Simulation summary

According to PET-OMat-S+D3(BJ) (machine-learned potential), Ga2 S1 Se1 (P3m1) has a volume per atom of 22.9 A^3/atom.

According to PBE+D3(BJ), silicon diselenide (Ibam) (-3.6% [001] uniaxial strain) has a volume per atom of 26.1 A^3/atom. Measurements on unstrained SiSe2 (Ibam) find a volume of 28.25 Å³/atom (diffraction).